Compound & Space group & Theory & Remark & Result & measured \\
\hline
Ca$_3$Co$_2$O$_5$Br$_2$ & Imm2, no. 44 & r²SCAN+U+rVV10 & - & enthalpy of formation -2.15 eV atom⁻¹ & - \\
NaAgCuAuS$_2$ & I$\bar{4}$m2, no. 119 & HSE06 hybrid DFT & - & calculated min. direct gap 2.32 eV; calculated density 6.27 g cm⁻³ & - \\
MnAu6Zn & C2/m & r2SCAN meta-GGA & the magnetic order is undecided & magnetic moment per atom 0.54 μ_B/atom & - \\
Ag$_5$AlS$_4$ & I$\bar{4}$, no. 82 & r²SCAN+rVV10 & - & volume per atom 19.4 Å³ per atom & - \\
Ba$_6$Ni$_3$Sc$_2$IrO$_{18}$ & R$\bar{3}$m, no. 166 & r²SCAN+U & - & stabilisation energy of spiral magnetic order with respect to the lowest-energy collinear order 4.1 meV per magnetic atom; twist rate of the spin spiral 210 ° per nm; real-space periodicity of the spiral magnetic order 17 Å; deviation from collinearity of the nearest mutually rotated spins in the spin spiral 60 degrees & - \\
NiCO3 & R-3c & r²SCAN+U & - & mean Li half-cell voltage on discharge to 1.5 V 2.53 V; specific capacity for lithium down to 1.5 V 452 mAh/g; ΔV/V (Li half-cell, discharged to 1.5 V) 52 %; proportion of total capacity available from complete Ni reduction 100 % & - \\
SrGaSn5 & Cm & DFT (PBEsol) & - & volume per atom 29.7 Å³ per atom & - \\
Cs$_{12}$BaI$_{14}$ & R$\bar{3}$, no. 148 & r2SCAN meta-GGA & - & bulk modulus 11 GPa & - \\
cattierite (CoS$_2$) & - & a Pourbaix diagram (r²SCAN, with tabulated energies of ions and oxides) & - & peak proportion of atoms other than oxygen and hydrogen passing into solution or the gas phase in the −0.2 to 0.2 V window at pH 0 100 %; volume of O-bearing solid corrosion products normalised to the parent volume where the parent is least stable in the −0.2 to 0.2 V window at pH 0 0.00; largest thermodynamic driving force for aqueous decomposition at pH 0 over the −0.2 to 0.2 V potential window 0.38 eV atom⁻¹ & - \\
bowieite (Rh$_2$S$_3$) & - & r2SCAN meta-GGA & - & calculated energy band gap 0.47 eV & band gap 0.8 eV (orthorhombic, thermal gap) \\
TlGaSe$_2$(110) surface & I4/mcm, no. 140 & r²SCAN+rVV10 & may be polar & surface energy 0.74 J/m^2 & - \\
CuCoVO4 & Cmcm & r²SCAN+U+rVV10 & - & volume per atom 10.9 Å³ per atom & - \\